Computed values

formula, space group, case, functional, result, measured
monoclinic CoSb2, P21/c, -0.5% uniaxial strain along [100], PBE, lattice parameter along the a axis 6.498 Å; b 6.416 Å; unit cell dimension c 6.563 Å; density 8.223 g/cm^3; average nearest-neighbor distance 2.537 Å; distance from cobalt to the closest atom in its first coordination shell 2.513 Å, "CoSb2 (P21/c): a = 6.508, b = 6.388, c = 6.543 Å (powder, on the paper's own axes); unstrained CoSb2 (P21/c): density 8.34 g/cm³ (300 K)"
LaScO3, C2/m, -, r2SCAN, lattice parameter along the a axis 13.57 Å; b 3.892 Å; unit cell dimension c 6.189 Å; density 4.723 g/cm^3; average nearest-neighbor distance 2.111 Å; β angle of the conventional unit cell 94.06 deg, "LaScO3 (perovskite, Pnma): density 5.786 g/cm³ (from unit-cell volume)"
In4Sb3I3, #10, ε_biax = -1.5% in the (001) plane, PBEsol, lattice parameter along the a axis 7.178 Å; b 4.566 Å; unit cell dimension c 9.891 Å; density 6.174 g/cm^3; average nearest-neighbor distance 2.909 Å; distance from iodine to the closest atom in its first coordination shell 2.895 Å, -
MgCdS2, P3m1, +1.5% uniaxial strain along [11-20], PBE, lattice parameter along the a axis 4.112 Å; unit cell dimension c 6.638 Å; density 3.394 g/cm^3; average nearest-neighbor distance 2.494 Å; distance from sulfur to the closest atom in its first coordination shell 2.472 Å; largest S–ligand distance in the first coordination shell 2.563 Å, -